Simulation summary

With hybrid DFT (HSE06), we obtain for ordered CsRu2As1.5P0.5 [Amm2] a volume of 24.3 Å³/atom.
With rev-vdW-DF2, we obtain for AgSe2O5 [C2/c] ((001) in-plane biaxial strain of -1.5%) a volume of 14.8 Å³/atom.
With DFT (PBEsol), we obtain for Sc2SbS [R-3m] a volume of 20.4 Å³/atom.
With DFT (r2SCAN), we obtain for LaMnO3 [R-3] (remark: not the ground state) a volume of 12.0 Å³/atom. When LaMnO3 (Pnma) is measured, the volume is 12.24 Å³/atom (298 K, diffraction).
With BEEF-vdW, we obtain for Ta6MoW4Ru [Imm2] a volume of 16.9 Å³/atom.
Calculations on BaSn2Te3 [P-3m1] (ordered P-3m1 structure with 17% unlike-atom pairs) with hybrid DFT (HSE06) yield a volume of 35.8 Å³/atom.
With PET-OMat-S (machine-learned potential), we obtain for RhCo6Pt [P-6m2] a volume of 11.9 Å³/atom.
With MACE-MPA-0 (machine-learned potential), we obtain for Pt2Ag5Au5 [Pmmm] (ε_[010] = -1%, uniaxial) a volume of 17.5 Å³/atom.
Calculations on BaMnBi2O8 [C2/m] with DFT (PBEsol) yield a volume of 15.3 Å³/atom.
Calculations on La2Pt4InSi3 [P-4m2] with DFT (PBEsol) yield a volume of 18.9 Å³/atom.
With rMS-RPBEl, we obtain for Ti7FeN2 [Fm-3m] (remark: not the ground state) a volume of 14.1 Å³/atom.
With EAM (force field), we obtain for TaW2Mo5 [I4/mmm] a volume of 16.0 Å³/atom.
With hybrid DFT (HSE06), we obtain for YRu [Pm-3m] a volume of 19.4 Å³/atom.
With SOGGA, we obtain for VPt3 [Pm-3m] a volume of 14.3 Å³/atom. In the lab, VPt3 (Pm-3m) shows a volume of 14.59 Å³/atom (diffraction).
With HSEsol, we obtain for ZrTaTi6 [Amm2] a volume of 17.6 Å³/atom.
Calculations on β-Cr2N [P-31m] (at a pressure of 4 GPa) with DFT (r2SCAN) yield a volume of 9.5 Å³/atom. Experimentally, Cr2N (P-31m) at ambient pressure has a volume of 9.97 Å³/atom (diffraction).